WPd3 (space group Pm-3n, #223) was studied in EAM (force field), where its lowest Γ-point phonon frequency excluding acoustic modes (imaginary reported as negative) equals 69.67 cm⁻¹. Within DFT-HSE06, elpasolite cesium sodium scandium chloride ((001)-plane biaxial strain: +2%) is found to have a volume per atom of 31 Å³ per atom. Within vdW-DF-C09, FeGe2F6 (space group P-1, #2) ((001)-plane biaxial strain: -3%) is found to have a magnetic moment of 0.4 μB/atom. Within rVV10, C12H4I4O2S4 (space group P-1, #2) (at p = 8 GPa) is found to have a lowest Γ-point phonon frequency excluding acoustic modes (imaginary reported as negative) of 57.48 cm⁻¹. Within HSEsol, Mo2IrCo (space group P4/mmm, #123) is found to have a computed bandgap of 0.0 eV. Within BLYP, SrAg2SnS4 (space group I222) (-2.4% uniaxial strain along [010], other dimensions held) is found to have a computed bandgap of 0.4 eV. C24H18N6 (space group P-1, #2) (at p = 1 GPa) was studied in r2SCAN+D3(BJ), where its lattice parameter along the a axis equals 6.542 Å, its b-axis lattice constant equals 8.233 Å, its theoretical density equals 1.496 g/cc, its ⟨d_NN⟩ equals 1.154 Å, its minimum first-shell coordination distance d_min of C equals 1.080 Å and its longest center-to-vertex distance in the C coordination polyhedron equals 1.489 Å. As measured, C24H18N6 (P-1) has a = 6.899, b = 8.655, c = 9.67 Å (single crystal, 298 K, single-crystal X-ray diffraction, on the paper's own axes). Ba2CdReO6 (space group Fm-3m) was studied in MACE-MPA-0 (machine-learned potential), where its longitudinal acoustic velocity (polycrystalline average) equals 4.936 km s⁻¹, its transverse elastic wave velocity in the polycrystal equals 2.579 km s⁻¹ and its Θ_D (elastic) equals 346.4 K. C22H24S4 (space group P-1) was studied in DFT (LDA) (remark: doubtful), where its electron effective mass equals 7.02 m0. Au4Ge (space group I4/m) was studied in DFT-PBEsol, where its bulk modulus K equals 148 GPa. Cs6BiSbS6 (space group R3m, #160) was studied in DFT-HSE06, where its E_onset (α = 10 μm⁻¹) equals 3.657 eV, its R at 589 nm equals 12.91 %, its refractive index at a wavelength of 589 nm equals 2.122, its extinction coefficient k at 589 nm equals 0.000, its refractive index at a wavelength of 193 nm equals 2.246 and its extinction coefficient k at 193 nm equals 1.051. Within PET-OMAD-S (machine-learned potential), TlSe-type thallium indium diselenide is found to have a C44 of 12.37 GPa, a Voigt-Reuss-Hill Poisson ratio ν_VRH of 0.277, a longitudinal acoustic velocity (polycrystalline average) of 2.560 km s⁻¹, a transverse elastic wave velocity in the polycrystal of 1.422 km s⁻¹ and a Θ_D (elastic) of 156.9 K. Experimentally, TlInSe2 (I4/mcm) has a C44 of 11.88 GPa (single crystal, ultrasonic pulse-echo overlap). Within DFT-r2SCAN, Sn2GeSi (space group R-3m, #166) ((11-20)-plane biaxial strain: -1.2%) is found to have a computed bandgap of 0.0 eV. Within SevenNet-l3i5 (machine-learned potential), V6WFe (space group Amm2) is found to have a volume per atom of 13 Å³ per atom. Ga4Al3As7 (space group R3, #146) (at p = 2 GPa) was studied in DFT-HSE06, where its computed lowest direct bandgap equals 2.202 eV and its hole effective mass (harmonic mean over directions) equals 0.198 m0. Within DFT (LDA), MoTlBr6 (space group Fm-3m) is found to have a DOS within ~0.2 eV of E_F of 0.948 states/eV per atom, a degree of spin polarisation around E_F of 94.85 % and a largest on-site spin moment of 0.759 μ_B.